Simulation summary

K3PbF7 (Cm)
functional: hybrid DFT (HSE06)
calculated least direct gap: 5.09 eV

irarsite (IrAsS) (P213)
functional: hybrid DFT (HSE06)
calculated least direct gap: 2.89 eV

Na5Cu2Ni3O10 (C2/m)
functional: r2SCAN+U
energy of formation: -1.28 eV/atom

Li3BeTeBr3 (P3m1)
functional: hybrid DFT (HSE06)
calculated band gap: 3.97 eV

NaOH·3H2O (Cmc21)
functional: r2SCAN+rVV10
net moment: 0.00 μB/atom

ZnGa3AsTe4 (P1)
functional: DFT (r2SCAN)
volume: 28.9 Å³/atom

Co9Se8 (Fm-3m)
functional: r2SCAN+rVV10
energy of formation: -0.20 eV/atom
measured: formation enthalpy = -617.6 kJ/mol (298.15 K, direct synthesis calorimetry)

β-manganese monosulfide
functional: DFT (PBE)
net moment: 0.00 μB/atom

PaCI (R-3m)
functional: r2SCAN+rVV10
net moment: 0.00 μB/atom

GdTaC2 (R-3m)
functional: DFT (r2SCAN)
density: 11.24 g/cm³
energy above competing phases: -13 meV/atom
cohesive energy: 7.34 eV/atom
states at Fermi level: 0.15 per eV per atom

potassium hexafluorobromate(V) (R-3m)
functional: PBE0
energy of formation: -1.42 eV/atom

Mg2Mn3Fe7O16 (Cm)
functional: r2SCAN+U
density: 4.67 g/cm³
energy above competing phases: 47 meV/atom

CrVO4-type aluminum orthophosphate
functional: r2SCAN0
volume: 9.5 Å³/atom
measured: AlPO4 (P3121): volume = 12.86 Å³/atom (diffraction)

K2Cu3O4 (C2/m)
functional: DFT (r2SCAN)
volume: 16.0 Å³/atom

AgBiP2S6 (P-31c)
functional: r2SCAN+rVV10
energy of formation: -0.35 eV/atom

Ba2PdO2Cl2 (I4/mmm)
functional: hybrid DFT (HSE06)
calculated least direct gap: 1.56 eV
density: 5.54 g/cm³

Hg3Ga6S11 (P1)
functional: DFT (r2SCAN)
calculated least direct gap: 2.33 eV

Cs3Ge2Cl9 (P3m1)
functional: r2SCAN+rVV10
volume: 29.4 Å³/atom

tin(II) selenide (P3m1)
functional: vdW-DF-cx
energy of formation: -0.35 eV/atom
measured: SnSe (Pnma): formation enthalpy = -88.7 kJ/mol

rubidium lanthanum tantalate (P312), treated as non-magnetic
functional: hybrid DFT (HSE06)
volume: 23.4 Å³/atom

KMnTaCl7 (P42/mmc)
functional: r2SCAN+rVV10
volume: 24.6 Å³/atom

La2CdO2Se2 (P42/nmc)
functional: r2SCAN+rVV10
net moment: 0.00 μB/atom

Cu2FeO4 (I41/amd)
functional: DFT (r2SCAN)
volume: 10.1 Å³/atom

Li4WO5 (I4)
functional: DFT (r2SCAN)
volume: 8.8 Å³/atom